Calculated properties

InGaPSb (I-4m2) was studied in PBEsol+D3, where its V/N equals 26.9 Å3/atom.

MgSiN$_2$ (P3m1, no. 156) (pressurized to 3 GPa) was studied in WC, where its V/N equals 10.7 Å3/atom.

orthorhombic NiGe (Pnma, no. 62) ((010) in-plane biaxial strain of -2%) was studied in MACE-MPA-0 (machine-learned potential), where its V/N equals 13.6 Å3/atom. Measurements on unstrained NiGe (Pnma) find a volume of 13.40 Å³/atom (diffraction).

Within GGA-PBE, ZrWN2 (R-3m) is found to have a V/N of 11.1 Å3/atom.

Within r²SCAN, SnCdS$_2$ (P4/mmm, no. 123) ([100] axis strained uniaxially by +3%) is found to have a V/N of 22.5 Å3/atom.

ZrMoN$_2$ (R$\bar{3}$m, no. 166) was studied in GGA-PBE, where its V/N equals 11.1 Å3/atom.

linnaeite (Co$_3$S$_4$) was studied in GGA-PBE, where its V/N equals 14.3 Å3/atom. In the lab, it shows a volume of 14.91 Å³/atom (diffraction).

Within GGA-PBE, TiCrO$_3$ (R32, no. 155) ((0001) in-plane biaxial strain of +3%) is found to have a V/N of 10.5 Å3/atom.